Simulation summary

Crystal & Symmetry & System & Method & Remark & Result & lab value \\
\hline
SnGe3Te4(010) surface & Cm, monoclinic & 4.2 Å film & DFT (PBEsol) & - & E_vac − E_VBM 4.4 eV & - \\
PbCl2-type SnCl2 & - & - & HSE06@PBE & - & calculated largest eigenvalue gap in the neighborhood of the Fermi level 3.942 eV; calculated HOMO-LUMO energy gap ΔEHL 3.942 eV & band gap 3.9 eV (300 K, diffuse reflectance) \\
tolbachite (CuCl2) & - & ultrathin sheet, 1 layer & DFT-LDA & - & largest local spin magnetic moment μ_spin 0.000 μB & - \\
SnPtS2Se2 & P2/m & sheet, 1 layer & GLLB-SC & - & calculated band gap Eg 2.1 eV & - \\
zincblende GaAs(110) surface & F-43m, cubic & 8.1 Å film & HSE06@PBE & - & E_vac − E_VBM 5.3 eV & ionisation energy 5.47 eV ((110) face) \\
β-Sn(100) surface & I41/amd, tetragonal & 11.9 Å film & DFT (PBE) & - & avg. NN distance rNN 3.009 Å; height difference between the highest and lowest nuclei in the film 8.943 Å; closest atom–atom distance 3.009 Å & - \\
Na4SiGeO6 & Cm & - & PBEsol+D3(BJ) & doubtful: it includes the strain energy of another functional's geometry & enthalpy of formation -2.2 eV/atom & - \\
Zn4Cd3MgSe8 & P3m1, trigonal & - & PET-MAD-S 1.6 (machine-learned potential) & - & bulk modulus B 53 GPa & - \\
theta-CuGa2 & P4/mmm & - & r2SCAN meta-GGA & - & electronic DOS in a window of about ±0.4 eV centered on the Fermi energy 0.234 states/eV per atom & - \\
InGaPAs & R3m & (11-20) surface, 8.3 Å film & DFT-LDA & - & surface energy per unit area 0.8 J m-2 & - \\
elpasolite ScKCs2Cl6(110) surface & - & 15.7 Å film & DFT (PBE) & - & CBM depth below vacuum 2.7 eV & - \\
WC-type ZrS & P-6m2, hexagonal & - & DFT (PBE) & - & lattice parameter a 3.453 Å; lattice parameter c 3.465 Å; calculated density 5.721 g/cm3; avg. NN distance rNN 2.641 Å; mean interatomic distance between zirconium and its 6 nearest neighbouring atoms 2.641 Å & a = 3.446, c = 3.445 Å (powder) \\
ZrSe3 & P21/m & La substituting for Zr, 12.5% La & DFT-LDA & - & electronic DOS in a window of about ±0.4 eV centered on the Fermi energy 0.303 states/eV per atom & - \\
NbTiSi4 & F222, orthorhombic & - & PET-MAD-S 1.6 (machine-learned potential) & - & wavenumber of the lowest-lying optical phonon at the Brillouin zone centre (negative if imaginary) 199.8 cm⁻¹ & - \\
R8 Si & R-3 & (10-10) surface, 3.4 Å film, hydrogen-capped & PW91 & - & E_vac − E_VBM 5.5 eV & - \\
CuNiFeCr(110) surface & P4mm, tetragonal & 3.4 Å film & DFT (PBEsol) & - & avg. NN distance rNN 2.342 Å; height difference between the highest and lowest nuclei in the film 1.715 Å; closest atom–atom distance 2.201 Å & - \\
bcc K & - & neutral K interstitial (K_i), 32-atom cell, from the pure elements & PET-OMAD-S (machine-learned potential) & - & ΔEf 0.5 eV & - \\
Zn3Cd2MgO6 & P3m1, trigonal & neutral Zn vacancy (V_Zn) (site 1 of 3), 36-atom cell & DFT-LDA & - & calculated largest eigenvalue gap in the neighborhood of the Fermi level 0.427 eV; calculated HOMO-LUMO energy gap ΔEHL 0.000 eV & - \\
Al2O3(11-20) surface & R-3, rhombohedral & 9.6 Å film & SevenNet-0+D3(BJ) (machine-learned potential) & - & surface energy per unit area 2.0 J m-2 & Al2O3 (phase not stated): mean surface energy 0.905 J/m² (face) \\
BaCa2As2 & Cmc21 & - & SevenNet-l3i5 (machine-learned potential) & - & isotropic shear modulus μ (Hill approximation) 17.30 GPa; Young's modulus E in the Hill approximation 44.46 GPa & - \\
Cs6CdZnBr10 & I-42m & neutral Br vacancy (next to 8 Br and 6 Cs), 36-atom cell & DFT (PBE) & doubtful: the moment doesn't fit the electron count, so bands are partly filled on this k-mesh & net magnetic moment of the simulation cell (spin only) 0.500 μB; largest local spin magnetic moment μ_spin 0.065 μB & - \\
Cd2Y(11-20) surface & P6/mmm, hexagonal & 7.4 Å film & DFT (PBE) & - & avg. NN distance rNN 3.044 Å; height difference between the highest and lowest nuclei in the film 5.230 Å; closest atom–atom distance 2.916 Å & - \\
B20 RhGe & P213, cubic & - & DFT (PBEsol) & doubtful & electronic DOS in a window of about ±0.2 eV centered on the Fermi energy 0.212 states/eV per atom & - \\
alpha-LiGaO2 & R-3m & (11-20) surface, 4.4 Å film & DFT (PBEsol) & - & surface energy per unit area 1.7 J m-2 & - \\